Simulation summary

According to MACE-MPA-0 (machine-learned potential), Cs₂AgYCl₆ (Fm3̄m) has a cell volume per atom of 32.2 Å^3/atom.
According to PBEsol, BSb (F-43m) has a cell volume per atom of 17.9 Å^3/atom.
At the LDA level, SbI (P6₃/mmc) shows a cell volume per atom of 29.0 Å^3/atom.
At the PBEsol level, D022 NbGa₃ (same cell size and shape as NbAl₃) shows an electrical resistivity at 300 K of 24.7 μΩ cm.
According to PBE+D3, antifluorite Na₂O (under 5 GPa) has a calculated lowest direct bandgap of 2.435 eV.
According to PBEsol, zinc-blende AlAs (uniaxial strain ∥ [001]: +4.5%) (remark: without LO-TO splitting) has a highest-frequency Γ mode without LO–TO splitting of 350 cm-1. Experimentally, unstrained AlAs (zinc blende, F-43m) has a highest zone-centre phonon of 363 cm⁻¹ (Raman).
At the PBEsol level, wurtzite AlN (uniaxial strain ∥ [11̄00]: +3%) shows a unit cell dimension a of 3.178 angstrom, a unit-cell parameter c of 4.948 angstrom, a ρ_calc of 3.207 g/cc, an average nearest-neighbor distance of 1.900 angstrom, a shortest Al nearest-neighbour distance of 1.900 angstrom and a longest Al–X distance (X = first-shell neighbor) of 1.913 angstrom. Measurements on unstrained AlN (2H, P63mc) find a density of 3.26 g/cm³. Measurements on unstrained AlN (wurtzite, P63mc) find a = 3.11, c = 4.97 Å.
At the PBEsol level, cubic AlP (uniaxial strain ∥ [111]: +2%) (remark: doubtful) shows a c-axis lattice thermal conductivity at 300 K of 80.46 W m-1 K-1. In the lab, unstrained AlP (cubic, F-43m) shows a thermal conductivity of 92 W/(m K).
According to LDA, Rb₆Te₂Se (Immm) has a transverse acoustic velocity v_T in polycrystalline form of 1.326 km/s and an elastic-constant Debye temperature T_D of 125.1 K.
At the PBEsol level, TiTaW₂ (Cmm2) shows a polycrystalline Poisson's ratio ν (Hill average) of 0.349, a polycrystalline longitudinal sound velocity of 4.612 km/s, a transverse acoustic velocity v_T in polycrystalline form of 2.224 km/s and an elastic-constant Debye temperature T_D of 294.0 K.
According to PET-OMat-S (machine-learned potential), halite (NaCl) (under 4 GPa) (remark: doubtful) has a directionally averaged lattice thermal conductivity κ_L at 300 K of 9.440 W m-1 K-1 and a directionally averaged lattice thermal conductivity at 300 K without isotope scattering of 9.638 W m-1 K-1. Measurements on NaCl (Fm-3m) at ambient pressure find a thermal conductivity of 6.49 W/(m K) (289 K).
According to PBEsol, LiTlSe₂ (I4̄2d) has a cell volume per atom of 26.8 Å^3/atom.
At the PET-OMAD-S (machine-learned potential) level, AgAu (P4/mmm) shows a cell volume per atom of 16.8 Å^3/atom.
At the rSCAN level, ordered PbS₀.₅Se₀.₅ (P3m1) (remark: doubtful: it includes the strain energy of another functional's geometry) shows a formation energy of -0.61 eV atom⁻¹.
At the HSE06@PBE level, zinc-blende BeS shows a calculated VBM–CBM gap of 4.06 eV. Experimentally, it has a band gap of 5.5 eV.
According to PBEsol, TaV₂B₆ (R3̄m) has a polycrystalline longitudinal sound velocity of 8.856 km/s, a transverse acoustic velocity v_T in polycrystalline form of 5.462 km/s and an elastic-constant Debye temperature T_D of 889.7 K.